Pt2GeSi [#11] | PBE | lattice constant a 5.733 Å | lattice constant b 3.669 Å | lattice constant c 6.127 Å | density 12.65 g/cm³ | mean distance to the nearest neighbour 2.458 Å | β of the conventional cell 90.34 °
GaBSb2 [#160] | PBE | lattice constant a 4.050 Å | lattice constant c 20.22 Å | density 5.620 g/cm³ | mean distance to the nearest neighbour 2.403 Å | shortest distance between two atoms 2.299 Å
Pt2Al9 [#14] | PBEsol | lattice constant a 6.382 Å | lattice constant b 6.363 Å | lattice constant c 8.892 Å | density 5.863 g/cm³ | mean distance to the nearest neighbour 2.553 Å | β of the conventional cell 96.85 °
Mg2Ir4GaSb [#166] | PBE | lattice constant a 4.428 Å | lattice constant c 21.70 Å
Sb2S3 (antimony trisulfide) [#62] | PBE+D3(BJ) | lattice constant a 11.16 Å | lattice constant b 3.841 Å | lattice constant c 10.92 Å | density 4.819 g/cm³ | mean distance to the nearest neighbour 2.544 Å | mean distance from Sb to its 3 nearest neighbours 2.593 Å; vs expt.: a = 11.334 Å (powder XRD, on the paper's own axes), density 4.63 g/cm³ (stibnite, calculated from X-ray cell)
rutile germanium dioxide, Hf substitutional on Ge, 1 out of 8 | PBEsol | lattice constant a 4.488 Å | lattice constant c 2.929 Å | mean distance from the doped site to its 6 nearest neighbours 2.029 Å | change in volume per atom 4.305 %
Cd5Hg2SeTe6 [#44], P substitutional on Te (site 1 of 3), 1 out of 12 | r²SCAN | lattice constant a 4.544 Å | lattice constant b 32.06 Å | lattice constant c 6.431 Å | mean distance from the doped site to its 4 nearest neighbours 2.508 Å | change in volume per atom -2.556 %
Hf2TiVO8 [#8], N substitutional on O (next to 1 Hf, 1 Ti and 1 V), with 12.5% nitrogen | PBEsol | lattice constant a 12.66 Å | lattice constant b 3.898 Å | lattice constant c 6.549 Å | mean distance from the doped site to its 3 nearest neighbours 1.946 Å | change in volume per atom 0.306 %